Formula & Symmetry & Case & lab value & Theory & Remark & Mean atomic volume [Å³/atom] \\
\hline
Zr$_{4}$Mo$_{2}$BN & P-3m1 & - & - & GGA-PBE & - & 16.5 \\
tetragonal BaTiO$_{3}$ & - & biaxial ε$_{∥}$ = -0.75%, (001) plane & unstrained BaTiO3 (P4mm): volume = 12.86 Å³/atom (diffraction) & PET-OMAD-S (machine-learned potential) & - & 12.7 \\
KAlTi$_{2}$O$_{6}$ & Pmm2 & - & - & SevenNet-0 (machine-learned potential) & doubtful: it relaxed to a cell whose proportions differ from the given one's by over 8% & 14.7 \\
alpha-PbO & - & biaxial ε$_{∥}$ = -0.5%, (001) plane & unstrained PbO (P4/nmm): volume = 19.65 Å³/atom (30 K, diffraction) & LDA & - & 19.0 \\
ordered MoSe$_{0.75}$Te$_{1.25}$ & P3m1 & - & - & rev-vdW-DF2 & - & 23.5 \\
BiVO$_{3}$ & R3m & - & - & GGA-PBE & - & 13.0 \\
FeCoPdNi & Pmmm & ε_[010] = +1.5%, uniaxial & - & GGA-PBEsol & - & 11.8 \\
Mg2SO & P4/mmm & +1% biaxial strain in the (001) plane & - & PET-MAD-S 1.6+D3(BJ) (machine-learned potential) & - & 13.8 \\